Computed values

At the DFT-PBE level, 3C-SiC (space group #216) (-3% biaxial strain in the (001) plane) shows an energy relative to the unstrained cell of 26.75 meV/atom and a mean in-plane stress, positive in tension of -14.19 GPa.
According to DFT-r2SCAN, AlBN2 (space group Pmc21) (+1% uniaxial strain along [100]) has a theoretical smallest direct gap of 5.149 eV.
According to GW (G₀W₀@LDA), KF (space group Fm-3m) (+1.6% biaxial strain in the (001) plane) has a theoretical band gap of 10.03 eV. Experiment gives unstrained KF (rocksalt, Fm-3m) a band gap of 10.7 eV.
At the HSE06@PBE level, CdZnSSe (space group #160) (-0.5% biaxial strain in the (0001) plane) shows a theoretical band gap of 1.51 eV. Experiment gives Cd0.5Zn0.5S0.5Se0.5 (wurtzite, P63mc) a band gap of 2.43 eV (film, 300 K, optical transmission).
According to PET-OMat-S (machine-learned potential), NbTaSTe3 (space group #156) (remark: doubtful: it includes the strain energy of another functional's geometry) has a formation energy of -0.55 eV/atom.
At the HSE06@PBE level, ordered Hf0.25Zr0.75O2 (space group #25) shows a theoretical band gap of 6.18 eV.
At the DFT-PBE level, Fe4Hf3Si6 (space group #139) shows a magnetic moment of 0.00 μB/atom.
According to HSE06@PBE, ferroelectric LiTaO3 (space group #161) (+2.4% biaxial strain in the (11-20) plane) has a theoretical smallest direct gap of 5.553 eV. Experimentally, unstrained LiTaO3 (R3c) has a smallest direct gap of 4.9 eV (298 K).